Crystal  Space group  expt.  Theory  Volume [Å³ per atom]
PuPbLi₂S₄  P2/m  -  r²SCAN  22
InAl3Te4  P63mc  -  r²SCAN+rVV10  32
Cu₁₃Ni₂  P1̄  -  r²SCAN  11
AcZn2PN4  I-42m  -  r²SCAN  12
GaPdNiZr  F4̄3m  -  r²SCAN  15
GaNi₆Hf  P4/mmm  -  r²SCAN  12
Sn₅Ni₅NbTi₄  R3m  -  r²SCAN  17
Ga₂ZnSe₄  P4̄2m  -  r²SCAN  24
GaVTi₂  P4/mmm  -  r²SCAN  16
CeTlS₂Cl  P2₁/m  -  r²SCAN+rVV10  29
BiPdAs₂  C2/m  -  r²SCAN  22
Co₂MgY₂  P4/mbm  -  r²SCAN  21
C₁₈H₁₀CrN₂O₆  P1̄  -  r²SCAN+rVV10  11
Cd₂P₂O₇  P1̄  volume 12.12 Å³/atom (292 K, diffraction)  r²SCAN  12
C₁₅H₁₂N₄O₄  P1̄  -  r²SCAN+rVV10  9
CuRuCaGe₂  I4̄m2  -  r²SCAN  18
Ca3P2F  C2/c  -  r²SCAN  22
OsRbBr₆  R3̄m  -  r²SCAN+rVV10  31
CoYLa₂Ca  P4/mmm  -  r²SCAN  33
AmCuCs₂Cl₆  Fm3̄m  -  r²SCAN+rVV10  28
Ba₂OsO₆H  Cm  -  r²SCAN  15
IrNi₃Y₂P₄  P4̄m2  -  r²SCAN  15
C9H11N3S2  P-1  -  r²SCAN+rVV10  10
MnCuGa  P-62m  -  r²SCAN  14